How well do first-principles methods describe NaSn2As2 (R-3m)?

### Lattice constant a
| source | value | notes |
|---|---|---|
| measured | 4.004 Å | trigonal layered, SnAs bilayers, hexagonal setting, powder XRD |
| measured | 4.006 Å | diffraction |
| measured | 4 Å | rhombohedral layered Zintl phase, hexagonal setting, powder XRD |
| PBE | 4.062 Å | calculated |
| PBEsol | 4.004 Å | calculated |
| rev-vdW-DF2 | 4.05 Å | calculated |
| r2SCAN | 4.027 Å | calculated |

### Band gap
| source | value | notes |
|---|---|---|
| measured | 0 eV | metallic, no gap |
| PBEsol | 0.00 eV | calculated |
| r2SCAN | 0.00 eV | calculated |
| LAK | 0.00 eV | calculated |
| r²SCAN+rVV10 | 0.00 eV | calculated |
| PW91 | 0.00 eV | calculated |
| r²SCAN+SOC | 0.00 eV | calculated |
| AM05 | 0.00 eV | calculated |
| PBE | 0.00 eV | calculated |
| BLYP | 0.00 eV | calculated |
| optB86b-vdW | 0.00 eV | calculated |
| revTPSS | 0.00 eV | calculated |
| optB88-vdW | 0.00 eV | calculated |
| LDA | 0.00 eV | calculated |
| vdW-DF3-opt2 | 0.00 eV | calculated |

### Lattice constant c
| source | value | notes |
|---|---|---|
| measured | 27.581 Å | diffraction |
| measured | 27.562 Å | rhombohedral layered Zintl phase, hexagonal setting, powder XRD |
| measured | 27.594 Å | trigonal layered, SnAs bilayers, hexagonal setting, powder XRD |
| PBE | 28.05 Å | calculated |
| r2SCAN | 27.65 Å | calculated |
| rev-vdW-DF2 | 27.62 Å | calculated |
| PBEsol | 27.52 Å | calculated |

### Superconducting temperature
| source | value | notes |
|---|---|---|
| measured | 1.3 K | by resistivity and specific heat, on single crystals |
| anisotropic Eliashberg theory in PBEsol | 1.8 K | calculated |
| isotropic Eliashberg theory in PBEsol | 1.7 K | calculated |

### Resistivity at 300 K
| source | value | notes |
|---|---|---|
| measured | 170 μΩ cm | single crystal, in the basal plane, 295 K, Hall-bar longitudinal resistance |
| PBEsol | 95.11 μΩ cm | calculated |

### Volume
| source | value | notes |
|---|---|---|
| measured | 25.55 Å³/atom | diffraction |
| vdW-DF3-opt2 | 25.99 Å³/atom | calculated |
| PBEsol | 25.46 Å³/atom | calculated |
| PET-OMat-S (machine-learned potential) | 26.88 Å³/atom | calculated |
| PBE | 26.8 Å³/atom | calculated |
| rev-vdW-DF2 | 26.17 Å³/atom | calculated |
| optB86b-vdW | 25.94 Å³/atom | calculated |
| PET-OMAD-S (machine-learned potential) | 25.48 Å³/atom | calculated |
| PET-MAD-S 1.6 (machine-learned potential) | 25.62 Å³/atom | calculated |
| LDA | 24.65 Å³/atom | calculated |
| MACE-MPA-0 (machine-learned potential) | 26.31 Å³/atom | calculated |
| PW91 | 27.23 Å³/atom | calculated |
| r²SCAN+rVV10 | 25.45 Å³/atom | calculated |
| r2SCAN | 25.92 Å³/atom | calculated |
| BLYP | 29.36 Å³/atom | calculated |